1. chromium dioxide (CrO<sub>2</sub>), (001)-oriented slab, ≈7 Å thick, O → Se substitution at the outermost O sites: PBEsol calculated bandgap 0.00 eV
2. Mg<sub>3</sub>Se<sub>2</sub>S (space group Cmc2<sub>1</sub>), (010) facet, 3.6 Å slab: HSE06@PBE calculated bandgap 4.18 eV
3. tetragonal STO (space group I4/mcm): GW (G0W0 from PBE) calculated bandgap 3.47 eV [measured: band gap 3.22 eV (perovskite, single crystal, 8 K, photoluminescence)]
4. InGaS<sub>3</sub> (space group R32), (10-10) facet, 3.7 Å slab: HSE06@PBE calculated bandgap 2.96 eV [measured: bulk InGaS3 (P61): band gap 2.73 eV (imaging spectroscopic ellipsometry)]